| compound | space group | system | theory | remark | result | expt. |
|---|---|---|---|---|---|---|
| Rb2PdCl4 | P4/mmm | on the lattice of Cs2PdCl4 | PBE | - | mean nearest-neighbor separation 2.697 Å; average of the 8 shortest interatomic distances from the Rb site 3.603 Å | - |
| tetragonal GeWO5 | I4mm | pressure: 4.5 GPa | PBE | - | V/N 15.9 Å3/atom | - |
| Fe | Fm-3m | - | rev-vdW-DF2 | doubtful | compression modulus 300 GPa | Fe (Im-3m): bulk modulus = 165 GPa |
| monoclinic PtNi3Si4 | Pm | pressure: 7.5 GPa | PET-OMat-S (machine-learned potential) | - | V/N 12.5 Å3/atom | - |
| trigonal Ce2TiO6 | P-3m1 | - | HSE06 | - | calculated smallest valence-to-conduction band gap at the same k-point 2.577 eV | - |
| rhombohedral LiNbMoO6 | R3 | - | PET-OMat-S (machine-learned potential) | - | V/N 12.3 Å3/atom | - |
| rhombohedral Ca2N | R-3m | - | PBE+D3(BJ) | without LO-TO splitting | maximum zone-center phonon frequency (no LO-TO splitting) 408 cm^-1 | - |
| Ba2ZrTe4 | I4/mmm | -2.4% biaxial strain in the (001) plane | LDA | doubtful | DOS within ~0.2 eV of E_F 0.081 states/eV per atom | - |
| hexagonal HfSiC2 | P63mc | - | PBEsol | - | hole eff. mass (directional harmonic avg.) 0.381 m_e | - |
| HgAs2O6 | P-31m | - | PBE | without LO-TO splitting | maximum zone-center phonon frequency (no LO-TO splitting) 684 cm^-1 | - |
| tetragonal Pb2TiSnO6 | P4/mmm | - | SevenNet-0 (machine-learned potential) | - | V/N 13.3 Å3/atom | - |
| Ag2Cd | I4/mmm | +1.5% biaxial strain in the (001) plane | PBEsol | - | DOS within ~0.2 eV of E_F 0.285 states/eV per atom; mean in-plane normal stress in the tension-positive convention 1.381 GPa | - |
| δ-MgB2H8 | - | biaxially strained by -1% in the (100) plane | LDA | - | hole eff. mass (directional harmonic avg.) 1.935 m_e | - |
| hexagonal InMnO3 | P63/mmc | biaxially strained by -0.8% in the (0001) plane | PBE+U | not the ground state | DOS within ~0.2 eV of E_F 0.077 states/eV per atom; spin polarization near the Fermi level 100 %; highest spin magnetic moment among all atomic sites 3.489 μB; energy relative to the unstrained structure 1.344 meV/atom; mean in-plane normal stress in the tension-positive convention -2.220 GPa | unstrained InMnO3 (hexagonal manganite, P63cm): ordered moment = 3.25 μB (for Mn, 1.5 K, neutron powder diffraction) |
| La2RuAlO6 | I4/m | +1.2% uniaxial strain along [001] | PBE | - | DOS within ~0.2 eV of E_F 0.459 states/eV per atom; spin polarization near the Fermi level -92.93 %; highest spin magnetic moment among all atomic sites 0.561 μB; energy relative to the unstrained structure 1.164 meV/atom; uniaxial stress (tension positive) 2.585 GPa | - |
| orthorhombic ordered Mg0.25Cd0.25Zn0.5O | Amm2 | uniaxial [010] strain of -1.6% | PBEsol | - | distance from cadmium to the furthest atom in its first coordination sphere 2.223 Å; mean strain normal to the load axis 0.470 % | - |